Simulation summary

According to r²SCAN, Ti$_5$V$_3$Si$_8$ in Cmmm, No. 65 has a calculated energy band gap of 0.00 eV.
At the PBE+D3(BJ) level, cubic Ag$_2$O (-2.4% equibiaxial strain in (001)) shows a calculated energy band gap of 0.00 eV. Measurements on Ag2O (Pn-3m) find an optical gap of 1.34 eV (roughly, from a Tauc plot that assumes an indirect gap, at an unstated temperature, by diffuse reflectance, on a powder).
At the GGA-PBEsol level, a sheet of ZrNBr (+1% biaxial strain in its plane) shows a calculated energy band gap of 1.69 eV.
According to GW (G0W0@PBE), tetragonal PbTiO$_3$ has a calculated energy band gap of 3.30 eV.
According to GGA-PBE, PbZn$_3$Se$_2$Te$_2$ in R3m, No. 160 (remark: doubtful: the gap is so narrow that the bands may be crossed or inverted) has a calculated energy band gap of 0.09 eV.
At the GGA-PBE level, Pd3Ni5Si8 in Pm (-1.5% biaxial strain in the (010) plane) shows a calculated energy band gap of 0.00 eV.
According to DFT-LDA, Tl2Ge2Cl3Br3 in P-4m2 has a calculated energy band gap of 0.25 eV.
At the DFT-LDA level, MgAgSb in F-43m, No. 216 ((001) in-plane biaxial strain of +2.4%, no out-of-plane cell relaxation) shows a calculated energy band gap of 0.00 eV. As measured, unstrained MgAgSb (I-4c2) has a band gap of 0.16 eV (estimate from experiment).
At the DFT-LDA level, Mg$_3$ZnO$_4$ in P-3m1, No. 164 (ordered, space group P-3m1, 25% unlike pairs) shows a calculated energy band gap of 2.23 eV.
At the GGA-PBE level, a 2D sheet of SnPtS$_4$ (in-plane ε$_{xx}$ = ε$_{yy}$ = +2%) shows a calculated energy band gap of 1.32 eV.
According to GGA-PBEsol, HfZr$_3$S$_8$ in P1, No. 1 (uniaxial [100] strain of -1.6%) has a calculated energy band gap of 0.58 eV.
According to r²SCAN, a 2D sheet of ReSeTe (using the WSeTe cell parameters) has a calculated energy band gap of 0.00 eV.
According to GGA-PBE, SiGe in P3m1, No. 156 has a calculated energy band gap of 0.35 eV. When Si0.5Ge0.5 (alloy, amorphous) is measured, the optical gap is 1.43 eV (film, hydrogenated a-Si,Ge:H, about 50 at.% Ge, magnetron sputtered, Tauc plot).
At the r2SCAN+rVV10 level, TiN in P6$_3$/mmc, No. 194 shows a calculated energy band gap of 0.00 eV. Experiment gives TiN (rock-salt (B1), Fm-3m) a band gap of 0 eV (a metal, no gap).
According to r2SCAN0, Ge3Si7 in R3m (at 6 GPa) has a calculated energy band gap of 1.64 eV. Measurements on Si0.7Ge0.3 (alloy, amorphous) find an optical gap of 1.5 eV (film, hydrogenated (a-SiGe:H), Tauc plot).
According to HSE06@PBE, a 2D sheet of SrBrI has a calculated energy band gap of 5.49 eV.
At the HSE06@PBE level, SnSi2O6 in C222 (-1.6% biaxial strain in the (001) plane) shows a calculated energy band gap of 5.10 eV.
According to GGA-PBEsol, cubic ZnS has a calculated energy band gap of 2.08 eV. In the lab, it shows a band gap of 3.54 eV (β, 300 K).
According to WC, InAlO$_3$ in C2/m, No. 12 has a calculated energy band gap of 2.48 eV.
At the PBE0 level, Cd$_2$Zn$_2$S$_3$Se in P3m1, No. 156 shows a calculated energy band gap of 3.02 eV.
At the r²SCAN level, Zr$_3$Si$_3$N$_8$ in P-6, No. 174 shows a calculated energy band gap of 2.56 eV.
At the GGA-PBEsol level, CoCuSn$_2$ in Pmn2$_1$, No. 31 shows a calculated energy band gap of 0.00 eV.
At the GGA-PBEsol level, Ba2ZrSnO6 in P4/mmm (+3.6% biaxial strain in the (110) plane) shows a calculated energy band gap of 2.79 eV. When unstrained BaZr0.5Sn0.5O3 (alloy, Pm-3m) is measured, the band gap is 4.2 eV (UV-vis diffuse reflectance at room temperature).
According to r2SCAN+D3(BJ), TiO2 in P6222 has a calculated energy band gap of 3.93 eV. In experiments on TiO2 (anatase, I41/amd), the band gap is 3.2 eV.
According to revPBE+D3(BJ), wurtzite AlN has a calculated energy band gap of 4.41 eV. As measured, AlN (P63mc) has a band gap of 6.02 eV (wurtzite, 298 K).
According to DFT-LDA, MgZn$_3$Cl$_8$ in Immm, No. 71 has a calculated energy band gap of 2.70 eV.
According to HSE06@PBE, CdZnS$_2$ in P3m1, No. 156 has a calculated energy band gap of 2.21 eV.
At the r²SCAN level, TiMoCu$_6$ in Pmm2, No. 25 shows a calculated energy band gap of 0.00 eV.
At the GGA-PBE level, TiPtSi in Pnma, No. 62 (+0.8% equibiaxial strain in (001)) shows a calculated energy band gap of 0.00 eV.
According to r2SCAN+rVV10, Mg$_2$ScPO$_2$ in I4/mmm, No. 139 (remark: doubtful: the gap is so narrow that the bands may be crossed or inverted) has a calculated energy band gap of 0.04 eV.
According to HSE, SiGe5P8 in Pm has a calculated energy band gap of 0.39 eV.
According to DFT-LDA, SrAl$_6$ZrO$_{12}$ in C2, No. 5 (-3% equibiaxial strain in (100)) has a calculated energy band gap of 3.47 eV.